compound & symmetry & case & theory & remark & result & measured \\
\hline
titanium iridium oxide (TiIrO₄) & - & (100) surface slab, about 10 Å thick ({110} on the underlying tetragonal axes) & DFT-r2SCAN & - & work function 6.00 eV & - \\
strontium calcium cadmium antimonide (SrCaCd₄Sb₄) & C2/m, monoclinic & - & MACE-MPA-0 (machine-learned potential) & - & volume 30.6 Å³/atom & - \\
hafnium titanium oxide (Hf₃TiO₈) & C222, orthorhombic & neutral Hf-site vacancy (site 2 of 2), 36-atom cell & DFT-PBE & - & net spin moment of the cell 4 μB; largest spin moment on one atom 0.628 μB & - \\
ZrHf₃C₂N₂ & I4/mmm, tetragonal & neutral Hf-site vacancy (next to 2 C and 4 N), 32-atom cell, from the pure elements & PET-OMat-S (machine-learned potential) & - & formation energy 4.47 eV & - \\
indium gallium phosphide (In₂GaP₃) & P3m1, trigonal & Sn at the In position (site 2 of 2), 1 in 8 & MACE-MPA-0 (machine-learned potential) & - & substitution energy 0.58 eV & - \\
germanium oxide (GeO₂) & P6₄22, hexagonal & - & DFT-PBEsol & - & volume 16.7 Å³/atom & GeO2 (P42/mnm): volume = 9.20 Å³/atom (diffraction) \\
intermetallic NiCu₂ (111) surface & Fm3̄m, cubic & 15.9 Å film & DFT-PBEsol & doubtful: it includes the strain energy of another functional's geometry & surface energy 1.20 J/m2 & - \\
WC-type niobium(III) nitride & - & neutral N-site vacancy, 54-atom cell, Nb-rich & MACE-MPA-0 (machine-learned potential) & - & formation energy 1.16 eV & - \\
Ti3CN2 & P-3m1 & neutral Ti vacancy (next to 6 N), 24-atom cell & DFT-PBEsol & - & density of states within about 0.4 eV of the Fermi level 0.250 states/eV per atom & - \\
LiGeSi & R3m & (11-20) surface, 11.6 Å film & RPBE+D3 & - & density of states within about 0.2 eV of the Fermi level 0.313 states/eV per atom & - \\
YCI & C2/m & - & DFT (LDA) & - & volume 23.1 Å³/atom & volume = 24.03 Å³/atom (diffraction) \\
L10 NiPt & P4/mmm & (110) surface, 9.6 Å film & DFT-PBE & - & net magnetic moment 0.57 μB/atom & - \\
δ′-Al₃Li (111) surface & - & 11.6 Å film & DFT-r2SCAN & doubtful: it includes the strain energy of another functional's geometry & surface energy 0.83 J/m2 & - \\
cobalt nickel silicide (CoNi₂Si₆) & P3̄m1, trigonal & As at the Si position (next to 3 Co, 1 Ni and 6 Si), 1 in 24 & DFT-PBE & doubtful: it includes the strain energy of another functional's geometry & substitution energy 1.04 eV & - \\
GeSb2SeTe3 & - & neutral Se vacancy in a sheet, 28-atom cell & DFT-PBEsol & doubtful & electron affinity 4.10 eV & - \\
beta-tin difluoride (001) surface & P2₁2₁2₁, orthorhombic & 16.5 Å film & DFT-PBEsol & doubtful: the cells may differ in a second way, such as a distortion that only some of them made, so their differences needn't come from the stated change & ionization energy 5.73 eV & - \\